Calculated properties

When the (100) face of RbAgO$_{2}$ (#63) (7.0 Å film) is calculated with HISS, the calculated smallest direct gap is 3.266 eV.
We ran HISS+SOC on the (010) surface of CsOsNO3 (Pnma) (7.3 Å film) and found that its calculated smallest direct gap is 5.125 eV.
When SnGeS$_{2}$Se$_{2}$ (#11) is calculated with DFT-HSE06, the calculated smallest direct gap is 1.113 eV and the hole effective mass (harmonic mean over directions) is 0.558 m0.
When the (110) face of BaYAgSe$_{3}$ (#63) (8.1 Å film) is calculated with DFT-HSE06, the calculated smallest direct gap is 2.842 eV.
We ran HISS+SOC on a (11-20) film of BaCdOS (about 8 Å thick (on the ordered crystal's own axes), with Ca for the outermost Ba) and found that its calculated smallest direct gap is 3.817 eV.
We ran DFT-HSE06 on Ti$_{2}$Pt$_{2}$InBi (#122) and found that its calculated smallest direct gap is 1.169 eV.
When a sheet of GeSSe (#25) (2 layers) is calculated with r²SCAN+rVV10, the calculated smallest direct gap is 0.454 eV.
When the (001) face of CsAuSe$_{2}$S (#15) (3.5 Å film) is calculated with MS0, the calculated smallest direct gap is 2.680 eV.
We ran HISS+SOC on a sheet of SnPt2O6 (C2/m) (1 layer) and found that its calculated smallest direct gap is 4.727 eV and its hole effective mass (harmonic mean over directions) is 2.235 m0.
We ran GW (G0W0@r²SCAN) on Cs$_{2}$CaCdI$_{6}$ (#164) and found that its calculated smallest direct gap is 4.420 eV.
We ran HSE06+D3 on a sheet of SiP (#166) (2 layers) and found that its calculated smallest direct gap is 2.858 eV. Measurements on bulk SiP (Cmc21) find a band gap of 1.71 eV.
We ran DFT-PBEsol on the (11-20) face of MgZn$_{2}$O$_{3}$ (#164) (9.0 Å film) and found that its calculated smallest direct gap is 0.734 eV. In experiments on MgZn2O3 (alloy, P63mc), the band gap is 3.99 eV (film, optical transmission).